{"formula": "Hf2Sn3S10", "sg": "P-3m1, #164", "case": "neutral V_S defect (site 5 of 5), periodic cell with 45 atoms", "xc": "r²SCAN+D3(BJ)-ATM", "theoretical largest spacing between adjacent energy levels near the Fermi level [eV]": 0.894, "theoretical ε(lowest unoccupied) − ε(highest occupied) [eV]": 0.894}
{"formula": "β-SrCN2", "sg": "R-3m", "case": "Ge substituting for N, 1 in 16", "xc": "r²SCAN", "theoretical largest spacing between adjacent energy levels near the Fermi level [eV]": 2.030, "theoretical ε(lowest unoccupied) − ε(highest occupied) [eV]": 0.000}
{"formula": "Mg5Cd3S8", "sg": "P-4, #81", "case": "neutral Cd_Mg defect (site 4 of 4), periodic cell with 32 atoms", "xc": "MVS", "theoretical largest spacing between adjacent energy levels near the Fermi level [eV]": 3.385, "theoretical ε(lowest unoccupied) − ε(highest occupied) [eV]": 3.385}
{"formula": "HfSn4S3Se7", "sg": "P3m1, #156", "case": "Al_Sn defect (site 3 of 4), substituted fraction x = 1/12", "xc": "HSE", "theoretical largest spacing between adjacent energy levels near the Fermi level [eV]": 1.072, "theoretical ε(lowest unoccupied) − ε(highest occupied) [eV]": 0.000}
{"formula": "MnIn2S2Se2", "sg": "C2", "xc": "GGA-PBEsol", "theoretical largest spacing between adjacent energy levels near the Fermi level [eV]": 0.625, "theoretical ε(lowest unoccupied) − ε(highest occupied) [eV]": 0.625}
{"formula": "Ca2Al2O5", "sg": "Ima2", "case": "Zn substituting for Ca, 1 in 8", "xc": "r²SCAN0", "theoretical largest spacing between adjacent energy levels near the Fermi level [eV]": 6.212, "theoretical ε(lowest unoccupied) − ε(highest occupied) [eV]": 6.212}
{"formula": "corundum-type Ga2O3", "case": "P_O defect, substituted fraction x = 1/24", "experiment": "undoped Ga2O3 (α, corundum, R-3c): band gap = 5.1 eV", "xc": "r²SCAN+D3(BJ)", "theoretical largest spacing between adjacent energy levels near the Fermi level [eV]": 0.981, "theoretical ε(lowest unoccupied) − ε(highest occupied) [eV]": 0.981}
{"formula": "stannite CuZn2InS4", "sg": "I-42m, #121", "case": "Ga_Zn defect, substituted fraction x = 1/8", "xc": "LDA", "theoretical largest spacing between adjacent energy levels near the Fermi level [eV]": 0.440, "theoretical ε(lowest unoccupied) − ε(highest occupied) [eV]": 0.000}
{"formula": "LuWO4Cl", "sg": "P-1, #2", "case": "neutral Lu_i defect, periodic cell with 28 atoms", "xc": "GGA-PBEsol", "remark": "doubtful", "theoretical largest spacing between adjacent energy levels near the Fermi level [eV]": 3.143}
{"formula": "chalcopyrite AgAlS2", "case": "W_Al defect, substituted fraction x = 1/10", "experiment": "undoped AgAlS2 (I-42d): band gap = 3.13 eV (single crystal, room-temperature gap)", "xc": "LDA", "theoretical largest spacing between adjacent energy levels near the Fermi level [eV]": 1.468, "theoretical ε(lowest unoccupied) − ε(highest occupied) [eV]": 0.000}
{"formula": "Fr2TaSCl5", "sg": "I4mm, #107", "case": "neutral V_Fr defect, periodic cell with 36 atoms", "xc": "DD-r²SCANH", "theoretical largest spacing between adjacent energy levels near the Fermi level [eV]": 2.541, "net μ_spin per cell [Bohr magnetons]": 1, "largest local spin magnetic moment μ_spin [Bohr magnetons]": 0.252}
{"formula": "SiTe", "case": "Al_Si defect in a sheet, substituted fraction x = 1/18", "xc": "HSE", "theoretical largest spacing between adjacent energy levels near the Fermi level [eV]": 0.741, "theoretical ε(lowest unoccupied) − ε(highest occupied) [eV]": 0.000}
{"formula": "kyanite (Al2SiO5)", "sg": "P-1, #2", "experiment": "band gap = 9.4 eV (kyanite, 300 K, normal-incidence specular reflectance)", "xc": "DSH", "theoretical largest spacing between adjacent energy levels near the Fermi level [eV]": 9.843, "theoretical ε(lowest unoccupied) − ε(highest occupied) [eV]": 9.843}
{"formula": "In3Ga2P2Sb3", "sg": "C2, #5", "case": "Si_Ga defect, substituted fraction x = 1/6", "xc": "HSE", "theoretical largest spacing between adjacent energy levels near the Fermi level [eV]": 0.693, "theoretical ε(lowest unoccupied) − ε(highest occupied) [eV]": 0.000}
{"formula": "InAlSe2", "sg": "Cc, #9", "case": "neutral V_Al defect, periodic cell with 32 atoms", "xc": "GGA-PBEsol", "theoretical largest spacing between adjacent energy levels near the Fermi level [eV]": 0.699, "theoretical ε(lowest unoccupied) − ε(highest occupied) [eV]": 0.000}
{"formula": "CaHfN2", "sg": "R-3m, #166", "case": "Cd_Ca defect, substituted fraction x = 1/16", "xc": "HSE", "remark": "doubtful: two programs disagree under PBEsol", "theoretical largest spacing between adjacent energy levels near the Fermi level [eV]": 1.520, "theoretical ε(lowest unoccupied) − ε(highest occupied) [eV]": 1.520}